Simulation summary

According to DFT-PBEsol, Ga8P5N2Sb (#160) has an average volume per atom of 19 A^3/atom.
According to PBE+U, Ni3Zn5O8 (#156) has an E_f of -1.5 eV/atom.
At the DFT-PBE level, Li2CuS2 (I-4) shows an average volume per atom of 17 A^3/atom.
At the rev-vdW-DF2 level, HfTe2 (P-3m1) shows an electronic density of states near the Fermi level (within about 0.2 eV) of 0.227 states/eV per atom and a Fermi-surface average of v_F of 4.203 10⁵ m/s.
At the DFT-PBE level, ScNi4Ge2 (#136) shows a unit cell dimension a of 7.087 Å and a c-axis length of 3.766 Å.
According to revTPSS, a sheet of WMoSe4 (+4% biaxial strain in its plane) has an electron affinity of 4.4 eV.
According to PET-OMat-S (machine-learned potential), ThAl4C4 (#87) has an average volume per atom of 13 A^3/atom.
At the MACE-MPA-0 (machine-learned potential) level, NbNiAl2 (I-4m2) (+3% biaxial strain in the (001) plane, other dimensions held) shows a minimum optical phonon frequency ω_min at the Γ point (imaginary modes negative) of 95.63 cm⁻¹.
According to PBE+D3(BJ), HfPtS2Se2 (#6) (ε_[010] = -3%, uniaxial) (remark: without LO-TO splitting) has a highest phonon wavenumber at q = 0 (without LO–TO splitting) of 338 cm⁻¹.
According to SevenNet-l3i5 (machine-learned potential), HgSO4 (#31) has a bulk modulus of 51 GPa.
According to DFT-r2SCAN, BiAlO3 (I4/mcm) has a conduction-band effective mass of 0.24 m_e.
According to HSE06@PBE, ordered InAl0.5Ga0.5O3 (#8) ((100) plane strained biaxially by -1.5%) has a calculated band-gap energy of 3.9 eV.
According to DFT-PBEsol, GeSb2SeTe3 (#44) has a unit cell dimension a of 5.888 Å, a b lattice parameter of 5.950 Å, a c-axis length of 11.92 Å, a density of 6.187 g/cm³ and a mean nearest-neighbour (NN) spacing of 2.779 Å.
According to DFT-PBE, rhombohedral KIO3 (relaxed from R3) has an energy relative to the P1 phase of 5.62 meV atom⁻¹.
According to PBE+D3(BJ), Sn2SSe3 (P-3m1) (-2% uniaxial strain along [1-100]) has a unit cell dimension a of 3.745 Å, a c-axis length of 24.00 Å, a density of 5.698 g/cm³, a mean nearest-neighbour (NN) spacing of 2.662 Å, a minimum distance from Se to its nearest neighbors of 2.693 Å and a distance from selenium to the furthest atom in its first coordination sphere of 2.719 Å.
At the SCAN level, NbGe2Sb (R3m) (on the lattice of VGe2Sb) shows an electronic density of states near the Fermi level (within about 0.2 eV) of 0.457 states/eV per atom and a Fermi-surface average of v_F of 4.091 10⁵ m/s.
According to PET-OMat-S (machine-learned potential), AuCuSn2 (#156) (ε_[0001] = +2%, uniaxial) has an average volume per atom of 22 A^3/atom.
At the GLLB-SC level, InGaAl4Sb6 (#156) shows a calculated band-gap energy of 0.7 eV.
At the DFT-PBEsol level, PbSb2O6-type SrSb2O6 (#162) shows a hole effective mass (harmonic mean over directions) of 3.617 m_e.
According to DFT (LDA), stannite Cu2ZnSiSe4 has a hole effective mass (harmonic mean over directions) of 0.182 m_e.
According to PBE+D3(BJ), Hf3S5Se (#156) has a minimum optical phonon frequency ω_min at the Γ point (imaginary modes negative) of 21.07 cm⁻¹, an average electronic part of the relative permittivity of 9.845 and an isotropically averaged refractive index n(λ → ∞) of 3.138.
At the DFT-PBEsol level, AgMoP2Se6 (C2) shows a largest local magnetic moment (spin contribution) of 2.059 μ_B.
At the rev-vdW-DF2 level, WVSeTe3 (P3m1) (+1.2% biaxial strain in the (0001) plane) shows a lattice strain Δd/d_0 of the (0001) planes of -0.629 %.
According to DFT-r2SCAN, zinc-blende InP (F-43m) has an average volume per atom of 26 A^3/atom. Experiment gives it a volume of 25.27 Å³/atom (diffraction).
According to DFT-PBE, YAlO3 (R32) (remark: without LO-TO splitting) has a highest phonon wavenumber at q = 0 (without LO–TO splitting) of 679 cm⁻¹.
At the DFT (LDA) level, beta-NiZn (#221) (lattice parameters set to NiMn values) shows an electronic density of states near the Fermi level (within about 0.2 eV) of 0.564 states/eV per atom, a Fermi-surface average of v_F of 4.729 10⁵ m/s and a largest local magnetic moment (spin contribution) of 0.000 μ_B.
At the r2SCAN+D3(BJ) level, Al2AsSb (F-43m) shows a hole effective mass (harmonic mean over directions) of 0.223 m_e.
According to PBE+D3(BJ), ScSbSe2Te (#160) has a calculated band-gap energy of 0.5 eV.
At the DFT-PBE level, HfTiSi4 (Amm2) (+3% biaxial strain in the (001) plane) shows an electronic density of states near the Fermi level (within about 0.2 eV) of 0.304 states/eV per atom, a strain energy of 24.05 meV atom⁻¹ and an average of the two in-plane principal stresses (tension taken as positive) of 8.002 GPa.
At the DFT-PBE level, Lu2Ni12AsP6 (#6) shows a unit cell dimension a of 9.029 Å, a b lattice parameter of 3.663 Å, a c-axis length of 9.070 Å and an angle β between the conventional lattice vectors a and c of 119.8 deg.
According to PET-OMat-S (machine-learned potential), a sheet of ordered Hf0.5Zr0.5SnSe4 (uniaxial ε = -1.2% along the shortest lattice translation) has a strain energy of 1.023 meV atom⁻¹ and a σ_2D (uniaxial, tensile positive) of -0.681 N/m.
At the GFN1-xTB (tight binding) level, BC8 Ge shows a polycrystalline longitudinal sound velocity of 4.496 km s⁻¹, a S-wave velocity of the polycrystalline material of 2.514 km s⁻¹ and a Debye temperature from elastic constants of 294.9 K. Experiment gives Ge (Fd-3m) a longitudinal speed of sound of 5.41 km/s, a transverse speed of sound of 3.26 km/s and a Debye temperature of 362 K (below 4 K).